DFT results

crystal  space group  system  theory  remark  result  measured
hexagonal GeO2  -  V_O-H_i pair  HSE06 hybrid DFT  -  metastable charge-state transition level (2+/+) referenced to the VBM 1.39 eV; metastable charge-state transition level (2+/+) under the CBM 4.08 eV; metastable charge-state transition level (+/0) referenced to the VBM 4.81 eV; metastable charge-state transition level (+/0) under the CBM 0.65 eV; metastable charge-state transition level (0/-) referenced to the VBM 4.54 eV; metastable charge-state transition level (0/-) under the CBM 0.93 eV  -
ordered Mg0.75Zn0.25Se  P-43m  V_Mg defect  r2SCAN+rVV10 with HSE06 band edges  further charges may be stable  0–0 transition energy for electron capture starting from charge state -1 1.34 eV; lattice relaxation energy for electron capture by the -1 charge state 0.56 eV; mean phonon energy of the q → q − 1 electron-capture transition with q = -1 25 meV; lower bound on the Huang–Rhys factor S for electron capture in charge state -1 21.9; classical CC-diagram barrier to nonradiative electron trapping by a defect of charge -1 0.27 eV; emission peak energy for radiative electron capture in charge state -1 0.78 eV  -
CuNi3  R-3m  (10-14) facet, terminated by CuNi3 over CuNi3  r2SCAN meta-GGA  -  E_vac − E_F 4.87 eV  -
Y2Si2O7  P2_1/m  N_O defect, 2e site (0.99, 0.25, 0.34)  r2SCAN with HSE06 band edges  -  PL band width W(300 K) for electron capture by the 0 state 0.79 eV  -
RbO3  P2_1/c  (001) facet, terminated by O over O and Rb, from the bulk band edges  HSE06 hybrid DFT  -  EA 3.14 eV  -
MoO3  P2_1/m  -  r2SCAN+rVV10  -  out-of-plane distance between a layer's outermost nuclei 6.26 angstrom; interlayer d-spacing of the bulk 6.88 angstrom; closest interlayer contact distance 2.75 angstrom  -
Sn2PdRuNb2  I-42d  (001) facet, terminated by RuPd over Nb2Sn2, from the bulk band edges  HSE06 hybrid DFT  -  IP 4.51 eV  -
In2AgAsSe2  I-4m2  -  r2SCAN+rVV10  -  mean atomic volume 27.8 Å3/atom  -
SrVAs2O8  C2/m  (001) facet, terminated by a half layer of Sr over O, from the bulk band edges  r2SCAN+U  -  IP 4.58 eV  -
YBiO3  Pnma  neutral O vacancy, site 4c at 0.45 0.25 0.65, O-rich  r2SCAN meta-GGA  -  E_f (unrelaxed) 5.00 eV; ΔM_tot 0.0 μ_B  -
CaIn2P2  P63/mmc  O on P's site  HSE06 hybrid DFT  -  charge-state transition level (-/2-) referenced to the VBM 0.83 eV; charge-state transition level (-/2-) under the CBM 0.29 eV; charge-state transition level (2-/3-) referenced to the VBM 0.91 eV; charge-state transition level (2-/3-) under the CBM 0.21 eV  -
Cu2Cd0.75Mn0.25SiSe4  Pmn2_1  disordered solid solution  r2SCAN meta-GGA  -  ΔE_mix 0.6 meV/atom; regular solution parameter Ω 0.027 eV per shared site; net spin moment m_s 0.00 μ_B/atom; ρ_calc 5.31 g/cm³; excess volume over the linear Vegard interpolation between end members 0.0 %  -
hexagonal LaO3H3  -  (11-20) facet, terminated by 2 H over O and O, from the bulk band edges  r2SCAN meta-GGA  -  IP 5.67 eV  -
CaN2H14B2  Pbcn  (100) facet, terminated by 2 H (out of 3 H) over H, HB (out of NH2B), NH (out of NH2B), H, H (out of 3 H) and Ca  r2SCAN+rVV10  -  energy of the lowest unoccupied surface state below the CBM 0.19 eV; directionally averaged tensile surface stress 0.1 N/m  -
α-Al2O3  R-3c  Rh on Al's site  HSE06 hybrid DFT  -  charge-state transition level (-/2-) referenced to the VBM 6.22 eV; charge-state transition level (-/2-) under the CBM 1.87 eV; charge-state transition level (2-/4-) referenced to the VBM 7.76 eV; charge-state transition level (2-/4-) under the CBM 0.34 eV  -
Sn7Ni2Ce3  Cmmm  (001) facet, terminated by Ce2Sn3 over CeNi2Sn4  r2SCAN meta-GGA  -  E_vac − E_F 3.55 eV  -
half-Heusler CuMgSb  -  -  r2SCAN meta-GGA  -  mean atomic volume 19.7 Å3/atom  volume 19.55 Å³/atom (diffraction)
ZnMn3O7·3H2O  R-3  -  r2SCAN+U+rVV10  -  χ (monolayer) 3.72 eV; monolayer total magnetic moment 9 μB per formula unit; out-of-plane distance between a layer's outermost nuclei 7.21 angstrom; lattice strain on going from bulk to free-standing monolayer 0.0 %; interlayer d-spacing of the bulk 6.80 angstrom; closest interlayer contact distance 1.93 angstrom  -
V2Tl4O7  P-3m1  (10-11) facet, terminated by 2 O over Tl, from the bulk band edges  r2SCAN meta-GGA  -  IP 5.82 eV  -
Ga10IrLa2  I4/mmm  (116) facet, terminated by Ga over 3 Ga  r2SCAN meta-GGA  -  directionally averaged tensile surface stress 2.3 N/m  -
GeIrSe  P2_1  O_Se defect, 2a site at (0.34, 0.26, 0.94)  r2SCAN with HSE06 band edges  -  charge-state transition level (0/-) referenced to the VBM 1.18 eV; charge-state transition level (0/-) under the CBM 0.17 eV; charge-state transition level (-/2-) referenced to the VBM 1.20 eV; charge-state transition level (-/2-) under the CBM 0.15 eV  -
ZnCuSr2O2Se2  P3m1  (0001) facet, terminated by O over Sr and Se  r2SCAN meta-GGA  -  E_vac − E_F 5.38 eV  -
Y2GeO5  C2/c  (10-1) facet, terminated by O over O and Y  r2SCAN meta-GGA  -  outward relaxation of surface O atoms relative to the slab center -0.12 angstrom  -
ordered GeTe0.75Se0.25  R3m  Ni_Ge defect, 9b site (0.16, 0.84, 0.33), under growth conditions most favorable to the defect  r2SCAN+rVV10 with HSE06 band edges  -  E_form (E_F at midgap) 0.33 eV  -
zircon-type HfSiO4  I4_1/amd  interstitial Ni diffusion, charge state 0  r2SCAN meta-GGA  -  energy barrier for migration along [0 0 1] 0.17 eV; upper-bound migration barrier for 3D percolation 2.38 eV  -
ScIBr2  C2/m  -  r2SCAN+rVV10  -  χ (monolayer) 4.11 eV; out-of-plane distance between a layer's outermost nuclei 3.40 angstrom; interlayer d-spacing of the bulk 6.48 angstrom; closest interlayer contact distance 3.93 angstrom  -
Li4Ta3NbO12  R3  Co on Li's site, site 3a at 0 0 0.75, in the growth that favours it most  r2SCAN with HSE06 band edges  further charges may be stable  E_form (E_F at midgap) -0.64 eV  -
ordered Mg0.25Cd0.75Te  P-43m  Te_i defect  r2SCAN+rVV10 with HSE06 band edges  -  charge-state transition level (2+/+) referenced to the VBM 0.27 eV; charge-state transition level (2+/+) under the CBM 1.72 eV; charge-state transition level (+/0) referenced to the VBM 0.33 eV; charge-state transition level (+/0) under the CBM 1.67 eV  -
Sc5Ag4In  P4/mmm  (001) surface, ending in Ag over Sc, Ag, Sc and In  r2SCAN meta-GGA  -  E_vac − E_F 4.04 eV  -
ordered Ga0.5Al0.5N  P3m1  N_i defect  r2SCAN with HSE06 band edges  -  PL band width W(300 K) for electron capture by the 0 state 0.67 eV  -
LaHPo  P-6m2  -  r2SCAN with HSE06 band edges  -  p-type pinning energy E_pin(p) − E_VBM 1.39 eV; depth of the n-type pinning level below E_C -0.46 eV  -
CdMg2S3  Fdd2  Sm_Cd defect, Δμ at the growth limit of lowest defect ΔH_f  r2SCAN with HSE06 band edges  further charges may be stable  energy of formation for net charge +1 with the electron chemical potential at the VBM -1.14 eV; energy of formation for net charge -1 with the electron chemical potential at the VBM 6.04 eV  -